Computed values

Calculations on In2GaSb3 [Imm2, no. 44] with DFT-PBE yield an average volume per atom of 34.7 Å3/atom.
Calculations on WSe3 (tungsten triselenide) [P-421m, no. 113] with DFT-r2SCAN yield a hole eff. mass (directional harmonic avg.) of 1.558 m_0.
With DFT-PBEsol, we obtain for ScTaO4 [Pnc2] (remark: without LO-TO splitting) a highest-frequency Γ mode without LO–TO splitting of 842 cm⁻¹.
Calculations on TaVN2 [P3m1, no. 156] with vdW-DF-C09 yield a DOS within ~0.2 eV of E_F of 0.460 states/eV per atom.
With MACE-MPA-0 (machine-learned potential), we obtain for MoRuN2 [C2/c] a Hill shear modulus of 125.0 GPa, an E_Hill of 333.2 GPa, a highest Γ-point phonon frequency of the simulation cell of 476.7 cm⁻¹, a Poisson's ratio ν_H in the Hill approximation of 0.333, a v_L (polycrystal) of 7.192 km/s and a S-wave velocity of the polycrystalline material of 3.599 km/s.
Calculations on Ni (nickel) [P6/mmm, no. 191] with DFT-PBEsol yield an average volume per atom of 10.6 Å3/atom. In experiments on Ni (Fm-3m), the volume is 10.94 Å³/atom (293 K, diffraction).
Calculations on CuAu-ordered InGaSb2 [P-4m2, no. 115] with PBEsol+D3 yield an average volume per atom of 31.5 Å3/atom.
Calculations on Mg2Zn3S4Se [R3m] with DFT-PBEsol (remark: doubtful: it includes the strain energy of another functional's geometry) yield a ΔH_f of -0.95 eV/atom.